ordered CdS0.5Se0.25Te0.25 (space group C2/m) by PBEsol => mean atomic volume 22.0 Å3/atom
A7 antimony, biaxially strained by +1.2% in the (0001) plane by PBE+D3 => mean atomic volume 31.8 Å3/atom; vs expt.: unstrained Sb (R-3m): volume 30.20 Å³/atom (diffraction)
Mn5Pt3Ni2 (space group P4/mmm) by PET-OMat-S (machine-learned potential) => mean atomic volume 13.9 Å3/atom
GeSiO4 (space group P-6m2) by SevenNet-0+D3(BJ) (machine-learned potential) => mean atomic volume 19.0 Å3/atom
TlCu2Te2 (space group I4/mmm) by revPBE => mean atomic volume 26.9 Å3/atom
MgSiPAs (space group R3m), biaxially strained by -3% in the (0001) plane by PET-MAD-S 1.6 (machine-learned potential) => mean atomic volume 21.6 Å3/atom
ZrTi3Si8 (space group C222), +1.5% biaxial strain in the (001) plane by LDA => mean atomic volume 14.5 Å3/atom
Ta2Ni (space group Fm-3m) by PBEsol => mean atomic volume 17.0 Å3/atom; vs expt.: Ta2Ni (I4/mcm): volume 15.55 Å³/atom (diffraction)
Co2IrTa (space group P4/mmm), at p = 10 GPa by PBEsol => mean atomic volume 12.3 Å3/atom
Fe3SbO7 (space group R3m) by PBE => mean atomic volume 13.4 Å3/atom
antiperovskite PbLa3C by PBE => mean atomic volume 29.3 Å3/atom
Th2S3-type titanium(III) oxide (space group Pnma), biaxially strained by +3% in the (001) plane by SevenNet-0 (machine-learned potential) => mean atomic volume 9.4 Å3/atom; vs expt.: unstrained Ti2O3 (R-3c): volume 10.53 Å³/atom (diffraction)
ZrHf2SiSe8 (space group Cm) by MACE-MPA-0 (machine-learned potential) => mean atomic volume 27.6 Å3/atom
WTeO6 (space group P4mm) by SevenNet-l3i5 (machine-learned potential) => mean atomic volume 14.2 Å3/atom
In4Ag3 (space group I4/mmm) by PET-OMat-S (machine-learned potential) => mean atomic volume 22.0 Å3/atom
rock-salt potassium chloride by r2SCAN+rVV10 => mean atomic volume 30.3 Å3/atom; vs expt.: volume 30.94 Å³/atom (diffraction)
gray arsenic (space group R-3m) by PBE => mean atomic volume 22.6 Å3/atom; vs expt.: volume 21.33 Å³/atom (78 K, diffraction)
Mo2WSe9 (space group P-3m1) by PBEsol => mean atomic volume 29.2 Å3/atom
Ga2SiO5 (space group Pnma) by MACE-MPA-0 (machine-learned potential) => mean atomic volume 11.7 Å3/atom
HfAl2BaO6 (space group I-42m) by SevenNet-0 (machine-learned potential) => mean atomic volume 11.0 Å3/atom
ordered Hf0.5Zr0.5O2 (space group R-3m) by PET-OMat-S (machine-learned potential) => mean atomic volume 11.0 Å3/atom
demicheleite-(Cl) (bismuth sulfochloride) (space group Pnma) by r2SCAN+D3(BJ) => mean atomic volume 25.7 Å3/atom; vs expt.: volume 25.33 Å³/atom (diffraction)
Ga4NPAs2 (space group I-4) by PBEsol => mean atomic volume 18.6 Å3/atom
magnesium diselenite (space group C2/c), uniaxial [001] strain of -1.2% by PET-OMat-S+D3(BJ) (machine-learned potential) => mean atomic volume 13.3 Å3/atom